| formula | space group | system | functional | remark | result | observed |
|---|---|---|---|---|---|---|
| Al1 Au2 Ga1 S1 Se3 | #1 | - | DFT (PBEsol) | doubtful: two programs disagree under PBEsol | electron effective mass 0.33 mₑ | - |
| Hg1 Mg1 S3 Se1 Zn2 | #8 | - | PET-OMat-S (machine-learned potential) | - | lowest optical phonon frequency at Γ (imaginary shown as negative) 33.88 1/cm | - |
| Ir3NiGa2 | P-3m1 | - | BEEF-vdW | - | mean density of states in a window of roughly ±0.2 eV centred on E<sub>F</sub> 0.859 states/eV per atom | - |
| C2 N4 O4 S3 | #15 | under biaxial strain of -3% in the (001) plane | r2SCAN+rVV10 | - | volume per atom 14.0 Å^3/atom | unstrained C2 N4 O4 S3 (C2/c): volume = 15.61 Å³/atom (293 K, diffraction) |
| Br4 I2 K2 Te1 | #12 | under biaxial strain of -3% in the (010) plane | hybrid DFT (HSE06) | - | volume per atom 38.1 Å^3/atom | - |
| CsCl-type CaO | - | - | DFT (r2SCAN) | - | hole conductivity effective mass (directional harmonic mean) 0.741 mₑ | - |
| As1 Hg1 P1 | #24 | - | DFT (r2SCAN) | - | mass density 6.982 g/cm3; average nearest-neighbor distance ⟨d<sub>NN</sub>⟩ 2.427 Å; length of lattice vector a 4.672 Å; unit cell dimension b 7.629 Å; unit cell dimension c 8.180 Å; average distance from the Hg site to its 4 nearest neighbors 2.702 Å | - |
| Cd1 Pb2 S2 Se1 | #44 | applied [001]–[100] shear of +0.75% | hybrid DFT (HSE06) | - | calculated minimum direct energy gap 1.605 eV; hole conductivity effective mass (directional harmonic mean) 0.253 mₑ; E<sub>strain</sub> 0.120 meV atom⁻¹; τ 0.202 GPa | - |
| Cl1 Ho1 O4 Sb2 | #123 | - | SevenNet-0 (machine-learned potential) | - | bulk modulus K 72 GPa | - |
| Ba1 O3 Si1 | #166 | under biaxial strain of +1.5% in the (0001) plane | rigid-ion Morse (force field) | - | volume per atom 12.6 Å^3/atom | - |
| Ba1 Cu1 F6 Ni1 | #5 | - | DFT (PBEsol) | - | length of lattice vector a 5.457 Å; unit cell dimension b 8.959 Å; unit cell dimension c 5.535 Å; mass density 4.588 g/cm3; average nearest-neighbor distance ⟨d<sub>NN</sub>⟩ 2.015 Å; β (conventional cell) 92.06 degrees | - |
| Pb3ZrTiSnO9 | Cm | -1.5% biaxial strain in the (010) plane, other dimensions held | AM05 | - | hole conductivity effective mass (directional harmonic mean) 0.654 mₑ | - |
| Ge1 Nb2 Si2 Ta1 Ti3 | #46 | - | PET-OMAD-S (machine-learned potential) | - | bulk modulus K 163 GPa | - |
| C7 Nb2 Ta3 V2 | #160 | - | SevenNet-l3i5 (machine-learned potential) | - | formation enthalpy -0.54 eV atom⁻¹ | - |
| Ag3 Nb1 | #129 | - | DFT (r2SCAN) | - | formation enthalpy 0.06 eV atom⁻¹ | - |
| Si2 Ta2 V1 | #127 | - | MACE-MPA-0 (machine-learned potential) | - | lowest optical phonon frequency at Γ (imaginary shown as negative) 75.19 1/cm | - |